DFT results

Ni4 Ru1 Ta1 (F$\bar{4}$3m) | HSE06 hybrid DFT | electronic density of states near the Fermi level (within about 0.2 eV) 0.692 states/eV per atom | electron spin polarization in an energy window around E$_{F}$ -42.12 % | maximum site-projected spin moment 1.231 Bohr magnetons
CsZn4Bi3 (P4/mmm) | PET-OMat-S (machine-learned potential) | lowest optical phonon frequency at Γ (imaginary shown as negative) -30.06 cm⁻¹
Cd1 K2 Sn1 (Cmcm) | r2SCAN meta-GGA | VRH shear modulus G 9.18 GPa | Young's modulus (Voigt–Reuss–Hill average) 22.99 GPa | Poisson's ratio (Voigt–Reuss–Hill average) 0.252 | isotropic aggregate V$_{P}$ 2.856 km/s | isotropic aggregate V$_{S}$ 1.644 km/s
Al1 O3 Si1 (P$\bar{3}$1m), +0.5% (0001) biaxial strain | r²SCAN-L | volume per atom 10.8 Å³/atom
CdI2-type SiS$_{2}$ | DFT-LDA | calculated band gap E$_{g}$ 1.24 eV
stannite Cu$_{2}$CdSiTe$_{4}$, +1.2% (110) biaxial strain | DFT (PBEsol) | E$_{strain}$ 2.330 meV per atom | average of the two in-plane principal stresses (tension taken as positive) 1.166 GPa
F6 Nb1 Zn1 (Fm$\bar{3}$m), -1.5% (001) biaxial strain | TM | calculated band gap E$_{g}$ 0.00 eV
O5 V2 (Pnma) | SCAN | calculated minimum direct band gap 2.417 eV; vs expt.: O5 V2 (Pmmn): smallest direct gap 2.3 eV (powder, diffuse reflectance)
Zr2CoNi (Amm2), -2% uniaxial strain along [001] | DFT (PBEsol) | electronic density of states near the Fermi level (within about 0.2 eV) 0.814 states/eV per atom | Fermi-surface average of v$_{F}$ 3.147 10⁵ m/s | E$_{strain}$ 1.268 meV per atom | uniaxial stress (tension positive) -1.378 GPa
Cu2VSeO3 (Cm) | rev-vdW-DF2 | ΔE$_{f}$ -1.22 eV atom⁻¹
Ag1 Fe2 Sb1 Te4 (Aem2), +1.2% (001) biaxial strain | DFT (PBEsol) | unit cell dimension a 8.809 Å | unit cell dimension b 8.885 Å | c-axis length 11.92 Å | ρ 6.066 g/cm^3 | ⟨d$_{NN}$⟩ 2.580 Å | shortest center-to-vertex distance in the Fe coordination polyhedron 2.504 Å
C$_{10}$H$_{8}$N$_{2}$O$_{2}$S (P$\bar{1}$) | mBEEF (remark: doubtful) | harmonic average of the effective mass of holes over crystal directions 3.424 m0
AsS (C2/c) | rev-vdW-DF2 | harmonic average of the effective mass of holes over crystal directions 0.688 m0
O (Cmme) | DFT-LDA | E − E(C2/m) -222.1 meV per atom
Ge4 S1 Se2 Te1 (P2/m), at 3 GPa | r2SCAN meta-GGA | longest S bond length in the first coordination shell 2.752 Å | ΔV/V$_{0}$ -4.470 %
Cu1 O1 Sc3 (Cmcm), at 4.5 GPa | DFT (PBEsol) | calculated band gap E$_{g}$ 0.00 eV